formula, space group, system, experiment, theory, atomic volume [A^3/atom]
LiBa4B3N6, Im-3m, -, -, HSE06 hybrid DFT, 17.2
PtSb2 (platinum diantimonide), Fm-3m, -, PtSb2 (Pa-3): volume 22.28 Å³/atom (diffraction), BEEF-vdW, 24.8
MgCdSeTe, Cc, -, -, SevenNet-0+D3(BJ) (machine-learned potential), 30.1
Ta2CrIr intermetallic, P4/mmm, -1.2% (001) biaxial strain, -, LAK, 15.7